Calculated properties

Compound; Space group; System; Theory; Remark; Result; experiment
CdCu2AuSc4; R-3m, no. 166; -; WC; -; electronic DOS in a window of about ±0.4 eV centered on the Fermi energy 0.901 states/eV per atom; -
In2AgCuTe4; Pm, no. 6; superlattice, 1/1 stacking; PET-OMat-S (machine-learned potential); -; "modulus of rigidity (Hill average) 13.15 GPa; VRH Young's modulus 35.32 GPa; maximum phonon frequency at Γ (simulation cell) 173.9 cm-1; Hill-averaged Poisson ratio 0.343; polycrystalline longitudinal elastic wave velocity v_l 3.113 km/s; transverse sound velocity v_t of the polycrystalline aggregate 1.521 km/s"; -
Ga4Co2Mn; P4/mmm, no. 123; -; MVS; -; "electronic DOS in a window of about ±0.4 eV centered on the Fermi energy 0.531 states/eV per atom; spin polarisation in the vicinity of the Fermi level 1.60 %; highest spin magnetic moment among all atomic sites 3.140 Bohr magnetons"; -
Zr8TeSe2S; Cm, no. 8; superlattice, 1/1 stacking; DFT (r2SCAN); -; "mass density 6.523 g/cm^3; average nearest-neighbor distance 2.772 angstrom; a-axis length 25.55 angstrom; lattice parameter b 3.520 angstrom; c-axis length 6.102 angstrom; lattice angle β of the conventional cell 103.7 °"; -
TiZrSe2S2; P21/m, no. 11; superlattice, 2/2 stacking; r2SCAN+D3(BJ); -; "mean Se–neighbor distance (3 nearest neighbors) 2.627 angstrom; mean S–neighbor distance (3 nearest neighbors) 2.487 angstrom"; -
SnZrSi2O8; P2/c, no. 13; superlattice, 2/2 stacking; DFT (r2SCAN); -; E_f -2.85 eV atom⁻¹; -
NiCo2; Pnma, no. 62; -; DFT-PBEsol; -; E_f 0.00 eV atom⁻¹; -
SnSc4GeS2; P2/m, no. 10; superlattice, 1/1 stacking; DFT-PBEsol; -; "mass density 4.690 g/cm^3; average nearest-neighbor distance 2.603 angstrom; a-axis length 6.179 angstrom; lattice parameter b 3.573 angstrom; c-axis length 7.294 angstrom; lattice angle β of the conventional cell 106.9 °"; -
AlZnAuCuSc4; R3m, no. 160; superlattice, 1/1 stacking; r2SCAN+SOC; -; electronic DOS in a window of about ±0.4 eV centered on the Fermi energy 0.702 states/eV per atom; -
CuRbC2; P42/mmc, no. 131; -; hybrid DFT (HSE06); -; "mass density 2.764 g/cm^3; average nearest-neighbor distance 1.913 angstrom; a-axis length 4.942 angstrom; c-axis length 8.511 angstrom; mean Rb–neighbor distance (8 nearest neighbors) 3.320 angstrom"; a = 4.918 Å (X-ray powder diffraction)
Al3CuTi2; P-6m2, no. 187; -; DFT (LDA); -; electronic DOS in a window of about ±0.4 eV centered on the Fermi energy 0.524 states/eV per atom; -
CoNiAlSi2; P2/m; 1 + 1 superlattice; v2-sregTM; -; electronic DOS in a window of about ±0.4 eV centered on the Fermi energy 0.249 states/eV per atom; -
BiAlCsH; P3m1, no. 156; -; RPA@r2SCAN; -; E_f -0.39 eV atom⁻¹; -
CuPdTi4; Cmmm, no. 65; -; DFT-PBEsol; -; calculated bandgap energy 0.00 eV; -
In2Mg4Rh3Pt3; P4/mmm, no. 123; superlattice, 1/1 stacking; HSE12; -; atomic volume 15.6 Å^3/atom; -
CuCeSi; P63/mmc, no. 194; -; hybrid DFT (HSE06); -; calculated bandgap energy 0.00 eV; -
La4Pd4CuAg; Pmma; 2 + 2 superlattice; PET-OMat-S (machine-learned potential); -; atomic volume 24.3 Å^3/atom; -
Zn3CoMg2; R-3m, no. 166; -; optPBE-vdW; doubtful: it includes the strain energy of another functional's geometry; E_f -0.14 eV atom⁻¹; -
Si2SnGe; P-4m2; 2 + 2 superlattice; DFT-PBEsol; -; atomic volume 24.0 Å^3/atom; -
Hf2Ti2In2AlGa; Pmm2; 1 + 1 superlattice; hybrid DFT (HSE06); -; E_f -0.33 eV atom⁻¹; -
HfZrCu2SnSiP2; Pmm2; 1 + 1 superlattice; PET-MAD-S 1.6 (machine-learned potential); -; Debye temperature derived from elastic moduli 405.1 K; -
Bi2InAuCuAg; Pmm2, no. 25; superlattice, 1/1 stacking; DFT (r2SCAN); -; mean Cu–neighbor distance (8 nearest neighbors) 2.800 angstrom; -
VHfTe4; P-3m1, no. 164; superlattice, 1/1 stacking; rVV10; -; incompressibility 33 GPa; -
TiHfAs; I4/mmm, no. 139; superlattice, 1/1 stacking; DFT-PBEsol; -; electronic DOS in a window of about ±0.4 eV centered on the Fermi energy 0.766 states/eV per atom; -
TiVN2; P-3m1; 3 + 3 superlattice; DFT-PBEsol; -; E_f -1.57 eV atom⁻¹; -
RhMo; P4/mmm, no. 123; -; DFT (LDA); -; electronic DOS in a window of about ±0.4 eV centered on the Fermi energy 0.643 states/eV per atom; -
BaSrMgZnSi2; Pmm2; 1 + 1 superlattice; PET-OMAD-S (machine-learned potential); -; Debye temperature derived from elastic moduli 286.6 K; -
Sn2Au5Cu5; P21, no. 4; superlattice, 2/2 stacking; DFT (r2SCAN); -; electronic DOS in a window of about ±0.4 eV centered on the Fermi energy 0.272 states/eV per atom; -
LaAg2Al2; I4/mmm; -; DFT (r2SCAN); -; electronic DOS in a window of about ±0.4 eV centered on the Fermi energy 0.577 states/eV per atom; -
NbTaB3; Amm2, no. 38; superlattice, 1/1 stacking; LAK; -; electronic DOS in a window of about ±0.4 eV centered on the Fermi energy 0.258 states/eV per atom; -
ordered Ta2In0.5Ga0.5; C2/m, no. 12; -; BEEF-vdW; -; electronic DOS in a window of about ±0.4 eV centered on the Fermi energy 0.782 states/eV per atom; -
silicon monophosphide (SiP); -; 2D sheet; DFT (LDA); -; E_f -0.11 eV atom⁻¹; -